Calculated properties

- Li2CoCl4 [Cmmm, orthorhombic]: GGA-PBE mean atomic volume 20 Å3/atom
- MgHgH3F [Amm2, orthorhombic], at 8 GPa: GGA-PBE mean atomic volume 11 Å3/atom
- LiYMnO4 [Pnma]: PBE+U mean atomic volume 13 Å3/atom
- Mg2HfTiO6 [Fm-3m, cubic]: TPSS mean atomic volume 12 Å3/atom
- orthorhombic Ba2LaCu3O7, (001)-plane biaxial strain: +3%: PET-OMat-S (machine-learned potential) mean atomic volume 15 Å3/atom
- La2TiO5 [Pnma], -2% biaxial strain in the (001) plane: PET-MAD-S 1.6 (machine-learned potential) mean atomic volume 15 Å3/atom [lab value: unstrained La2TiO5 (Pnma): volume = 15.47 Å³/atom (diffraction)]
- In3GaAl4O12 [R3, rhombohedral]: GGA-PBEsol mean atomic volume 10 Å3/atom
- Pt2Si [Fm-3m, cubic]: r²SCAN mean atomic volume 15 Å3/atom [lab value: Pt2Si (I4/mmm): volume = 15.49 Å³/atom (diffraction)]
- HfPtSe4 [P2/m, monoclinic], (100)-plane biaxial strain: -1%: PET-OMAD-S+D3(BJ) (machine-learned potential) mean atomic volume 21 Å3/atom
- InB7N4P4 [Pmm2, orthorhombic]: PET-MAD-S 1.6+D3(BJ) (machine-learned potential) mean atomic volume 13 Å3/atom
- Pt: vdW-DF-C09 mean atomic volume 15 Å3/atom [lab value: volume = 15.08 Å³/atom (diffraction)]
- ScAlN2 [P3m1], at 15 GPa: GGA-PBEsol mean atomic volume 11 Å3/atom
- Hf2ZrO6 [P-3m1, trigonal]: GGA-PBEsol mean atomic volume 11 Å3/atom
- MgCdZn2O4 [Amm2], -2.4% biaxial strain in the (001) plane: GGA-PBE mean atomic volume 14 Å3/atom
- Sr2InSbN4 [C2/m, monoclinic]: GGA-PBE mean atomic volume 15 Å3/atom
- SrPbAsBr [Pmm2, orthorhombic]: PBEsol+D3(BJ) mean atomic volume 40 Å3/atom
- W2S3Se [P-6m2], P-6m2 order with 20% unlike pairs: GFN1-xTB (tight binding) mean atomic volume 17 Å3/atom
- CsLiSO [P3m1]: r²SCAN mean atomic volume 26 Å3/atom
- WAl3 [I4/mmm, tetragonal]: GGA-PBEsol mean atomic volume 15 Å3/atom
- TiNb2TaC4 [P2/m, monoclinic], +1.2% uniaxial deformation along [010]: r2SCAN+rVV10 mean atomic volume 11 Å3/atom
- Mg3CdTe4 [P-43m, cubic]: PET-OMat-S (machine-learned potential) mean atomic volume 35 Å3/atom
- Fe3Sb [Pm-3m]: SevenNet-l3i5 (machine-learned potential) mean atomic volume 14 Å3/atom
- Hf3Ni2Si3 [Cmcm, orthorhombic], (001)-plane biaxial strain: +1%: GGA-PBE mean atomic volume 16 Å3/atom [lab value: unstrained Hf3Ni2Si3 (Cmcm): volume = 15.35 Å³/atom (diffraction)]
- FeCoSn2 [P6/mmm]: MACE-MPA-0 (machine-learned potential) mean atomic volume 17 Å3/atom